Calculated properties

Formula; Symmetry; System; Method; Remark; Calculated band gap [eV]; experiment
RbNaAg2Te2; P-3m1; -; DFT (PBEsol); -; 0.5; -
Ti2PtSe6; C2/m; under an applied pressure of 1.5 GPa; HSE06+D3(BJ); -; 0.0; -
KS; P-62m; -; DFT (PBEsol); -; 1.4; -
IrMn; P4/mmm; +3.6% shear deformation between [110] and [001]; DFT (PBEsol); -; 0.0; -
TiFePtZn; F-43m; -; AM05; -; 0.0; -
Pr2Zr2O5S2; I4/mmm; under an applied pressure of 10 GPa; HSE12; -; 3.1; -
Ba3TaTi2O9; P-3m1; -; DFT (PBEsol); -; 0.0; -
C4N5S3; P-1; under an applied pressure of 4 GPa; HSE06+D3(BJ); -; 0.0; -
Mo3AlC2; P63/mmc; -; AM05; -; 0.0; -
H4MnO2Cl2; C2/m; uniaxial [001] strain of +3%; HSE06 hybrid DFT; not the ground state; 5.1; -
Mo2Se3Te; P-6m2; -; rev-vdW-DF2+SOC; -; 0.5; Mo2Se3Te (alloy, P63/mmc): optical gap 1.42 eV (1 layer, photoluminescence peak)
W3CAs; Cmcm; -; N12; -; 0.0; -